First-principles data

[CAM-B3LYP] beta-HgS (space group F-43m), Zr substituting for Hg, 6.25% Zr: calculated largest eigenvalue gap in the neighborhood of the Fermi level = 1.158 eV, calculated highest occupied to lowest unoccupied eigenvalue gap = 0.000 eV; vs measured: HgS (F-43m): optical gap = 0.54 eV (film, absorption edge from transmission and reflection)